| formula | symmetry | system | theory | remark | result | experimental value |
|---|---|---|---|---|---|---|
| Th5Ca2Si12 | P6/mmm | - | r2SCAN+rVV10 | - | formation energy -0.56 eV per atom | - |
| Ir2YLu | Fm-3m | - | r2SCAN | - | density 13.98 g/cm³; energy above competing phases 11 meV/atom; cohesive energy 6.60 eV/atom; states at Fermi level 0.34 per eV per atom | - |
| CrV2B6 | P6/mmm | - | r2SCAN | - | volume 7.8 Å³ per atom | - |
| CaBa2F6 | P-3 | - | r2SCAN+rVV10 | - | volume 16.1 Å³ per atom | - |
| RuB4S4 | P1 | - | r2SCAN | - | volume 12.0 Å³ per atom | - |
| VTaO5 | Pnma | H at an interstitial site | the study of a defect (r2SCAN+rVV10, against HSE06's band edges) | - | formation energy of interstitial H⁺ at the valence-band top, from H2 gas -2.30 eV | - |
| In3PdNi2Y3 | P-62m | - | r2SCAN | - | density 7.44 g/cm³; energy above competing phases 26 meV/atom; cohesive energy 4.31 eV/atom; states at Fermi level 0.80 per eV per atom | - |
| hexagonal close-packed lead | - | (10-11)-oriented surface | PBE | - | work function 3.84 eV | Pb (Fm-3m): work function = 4 eV (photoelectric) |
| MoS2: monolayer MoS2 with 3 O and 1 Si added, structure 87abb1 | - | - | PBEsol | - | energy from the start -0.33 eV | - |
| MgSiO3 | P-1 | - | r2SCAN | - | formation energy -3.03 eV per atom | MgSiO3 (phase not stated): formation enthalpy = -370.2 kcal/mol (298 K) |
| DyPtP | P-6m2 | (11-22) surface | r2SCAN | - | work function 3.86 eV | - |
| HfO2: polar orthorhombic HfO2 with 1 Al, 1 La and 1 O added, and 2 Hf removed, in charge state −2, structure 2d4c80 | - | - | PBEsol | - | energy from the start -0.08 eV | - |
| CdI2-type iron(II) bromide | - | - | r2SCAN+rVV10 | - | formation energy -0.70 eV per atom | formation enthalpy = -249.8 kJ/mol, or -0.863 eV/atom (298 K) |
| Li3TaO4 (lithium orthotantalate) | P2/c | - | r2SCAN | - | volume 9.3 Å³ per atom | volume = 9.40 Å³/atom (diffraction) |
| Zr2Ga2SiTe | Cmcm | - | r2SCAN+rVV10 | - | calculated band gap 0.00 eV | - |
| Ge: the Ge(001) surface with 3 O and 1 P added, structure 3c8a07 | - | - | PBEsol | - | energy from the start -4.81 eV | - |
| MgLu2Se4 | R-3m | (0001)-oriented surface | HSE06, with the vacuum from r2SCAN | - | ionisation energy by HSE06 7.18 eV; electron affinity by HSE06 4.28 eV | - |
| Na2SnCl6 (sodium hexachlorostannate) | R-3 | - | r2SCAN+rVV10 | - | density 2.76 g/cm³; energy above competing phases 6 meV/atom; cohesive energy 3.17 eV/atom | - |
| CrFeP2 | Pmn21 | (011) surface | RPBE | - | adsorption energy of OH by RPBE -0.33 eV | - |
| ThYH4 | P4/mmm | - | r2SCAN+rVV10 | - | volume 12.6 Å³ per atom | - |
| Ni2TbB6 | Cmmm | - | r2SCAN | - | density 6.95 g/cm³; energy above competing phases 61 meV/atom; states at Fermi level 0.21 per eV per atom | - |
| MgSrSi2O6 | P-1 | - | r2SCAN | - | magnetic moment 0.00 μB per atom | - |
| CN-terminated Si-face 3C-SiC(111) under −2.3% strain | - | - | PBEsol | counted from the hydrogen-terminated face | added surface stress -3.69 N/m | - |
| CaAu | Pm-3m | (211) surface | PBE | - | surface energy 0.67 J/m² | - |
| KNaN6 | C2/m | (11-2)-oriented surface | r2SCAN+rVV10 | - | ionization energy 5.24 eV | - |
| CuGdO2 | R-3m | - | r2SCAN, with faces that PET-OMat relaxed and DFT didn't | - | formation energy of a 5 nm particle, from slabs that a learned potential alone relaxed -2.405 eV per atom | - |
| K3VO4 | Pnma | - | r2SCAN | - | electron self-trapping energy 0.90 eV; depth of the self-trapped electron's level 1.98 eV; depth of the level of an electron self-trapped on V 1.98 eV | - |
| GaEuSiH | P3m1 | - | r2SCAN | - | calculated band gap 0.00 eV | - |
| LiOH (lithium hydroxide) | R3m | - | r2SCAN | - | calculated band gap 5.59 eV | - |
| Au5Ba | P6/mmm | compare: elements | LDA | - | calculated band gap in LDA 0.00 eV | band gap = 0 eV (a metal, no gap) |
| InO(OH) (indium oxyhydroxide) | Pmn21 | - | r2SCAN | - | binding energy of a hydrogen-like donor 41.55 meV; orbital radius of a hydrogen-like donor 16.8 Å; static permittivity that screens a point charge 10.2 | - |
| HgSO4 | Pmn21 | - | r2SCAN | - | hole self-trapping energy 0.53 eV; depth of the self-trapped hole's level 2.10 eV | - |